Computed values

| Compound | Symmetry | System | Method | Remark | Result | experiment |
|---|---|---|---|---|---|---|
| Ca4LiB3N6 | Im-3m, cubic | - | r²SCAN+rVV10 | - | calculated minimum direct band gap 3.52 eV | - |
| NiSc2Si2 | P4/mbm, tetragonal | - | r2SCAN | - | ρ 4.28 g/cm^3; decomposition energy (negative if stable) 82 meV/atom; atomization energy per atom 5.22 eV per atom; N(E_F) 0.41 per eV per atom | - |
| GdAu2 | Imma | - | r2SCAN | - | ρ 13.95 g/cm^3; decomposition energy (negative if stable) 52 meV/atom; atomization energy per atom 4.42 eV per atom; N(E_F) 0.60 per eV per atom | - |
| ReTl2F6 | Fm-3m, cubic | - | r²SCAN+rVV10 | - | atomic volume 17 Å³/atom | - |
| TiOs2Ge | Fm-3m, cubic | - | r2SCAN | - | net magnetic moment μ 0.0 μB/atom | - |
| ThFe2Al3 | Cmmm | - | r2SCAN | - | formation energy per atom -0.3 eV per atom | - |
| FeMgGe | Pnma, orthorhombic | - | r2SCAN | - | formation energy per atom -0.1 eV per atom | - |
| Ge2W5As2Te10 | P-6m2 | - | r²SCAN+rVV10 | - | net magnetic moment μ 0.0 μB/atom | - |
| CuGd3O6 | P-1, triclinic | - | r2SCAN | - | ρ 7.85 g/cm^3; decomposition energy (negative if stable) 14 meV/atom; atomization energy per atom 6.27 eV per atom | - |
| NdRbTe2 | R-3m, rhombohedral | - | r2SCAN | - | atomic volume 40 Å³/atom | volume 38.70 Å³/atom (diffraction) |
| LiGeBO3 | P21 | - | HSE06 | - | atomic volume 14 Å³/atom | - |
| K2Mn2Mo3O12 | R3m | - | a learned potential, on a structure that the potential relaxed and DFT didn't | - | V_MLIP (MLIP-relaxed geometry, not DFT-relaxed) 15.97 Å³/atom; formation energy from a machine-learning potential on its own relaxed structure without DFT relaxation -2.104 eV per atom; MLIP energy above competing phases (MLIP-relaxed structure, no DFT relaxation) 59 meV/atom | - |
| Gd2IrAu3Ga4 | P-4m2 | - | r2SCAN | - | compression modulus 118 GPa | - |
| W2ScKO8 | C2/c, monoclinic | - | r²SCAN, harmonic | - | lowest zone-center optical phonon frequency from r2SCAN (imaginary modes shown as negative) 56 cm-1; ω_max(Γ) (r2SCAN, no LO-TO splitting) 943 cm-1; r2SCAN minimum phonon frequency ω_min over cell-doubling modes (< 0 if imaginary) 25 cm-1; max. imag. phonon freq. (r2SCAN, listed as negative, 0 if none) 0 cm-1; highest phonon frequency calculated with r2SCAN 949 cm-1; average phonon frequency ⟨ω⟩ calculated with r2SCAN 379 cm-1 | - |
| Ga2La | I4_1/amd, tetragonal | - | r2SCAN | - | atomic volume 24 Å³/atom | Ga2La (P6/mmm): volume 23.71 Å³/atom (diffraction) |
| Ir2SrSb2 | I4/mmm, tetragonal | - | r2SCAN | - | formation energy per atom -0.5 eV per atom | - |
| Er2LiNaTe4 | R-3m, rhombohedral | - | HSE06 | 4f levels left out | calculated minimum direct band gap 2.72 eV | - |
| Pt3Rb2Se4 | Fmmm, orthorhombic | - | r²SCAN+rVV10 | - | formation energy per atom -0.8 eV per atom | - |
| Sr2C3ON4(CO3) | P1 | - | r²SCAN+rVV10 | - | calculated bandgap 2.5 eV | - |
| YGeNbO6 | P312, trigonal | - | r2SCAN | - | high-frequency dielectric constant ε_∞ (r2SCAN) 4.29 | - |
| Co3Y2 | Cmce, orthorhombic | - | r2SCAN | - | ρ 6.52 g/cm^3; atomization energy per atom 4.60 eV per atom; N(E_F) 0.68 per eV per atom | - |
| VCuLiF7 | P-1, triclinic | ion: Li, by: vacancy, directions: 1 | a learned potential (on structures that it relaxed and DFT didn't) | - | lithium vacancy migration energy E_m (machine-learning interatomic potential) 0.35 eV | - |
| HfLi2O3 | Immm, orthorhombic | - | r2SCAN | - | formation energy per atom -3.0 eV per atom | HfLi2O3 (monoclinic, C2/c): formation enthalpy -1774 kJ/mol (298 K) |
| CuK6Si2O8 | P-1, triclinic | - | a test of r²SCAN's magnetic order (no splitting calculated) | - | HSE06-calculated average altermagnetic (AM) splitting of opposite-spin bands 0.000 eV | - |
| MoWC | Pmn2_1, orthorhombic | - | r2SCAN | - | compression modulus 329 GPa | - |
| UTh3O8 | R-3m, rhombohedral | - | r2SCAN | - | atomic volume 14 Å³/atom | - |
| Al2BiAsO6 | P-1, triclinic | - | r²SCAN+rVV10 | - | atomic volume 13 Å³/atom | - |
| Rh2Ta | Pnma, orthorhombic | - | r2SCAN | - | net magnetic moment μ 0.0 μB/atom | - |
| CoRb2O3 | Cmcm, orthorhombic | - | r²SCAN+rVV10 | - | maximum atomic magnetic moment μ_max 2.75 μB; spontaneous magnetization 0.00 T; energy of the lowest non-ferromagnetic order relative to the ferromagnetic state -388 meV per magnetic atom | - |
| Cu2Be | P-62m | no spin | r2SCAN | - | atomic volume 10 Å³/atom | - |
| CrO2H | R3m, rhombohedral | - | r2SCAN | - | net magnetic moment μ 0.0 μB/atom | - |
| ZnBaSbH | P4/nmm, tetragonal | - | PBE | - | net magnetic moment μ 0.0 μB/atom | - |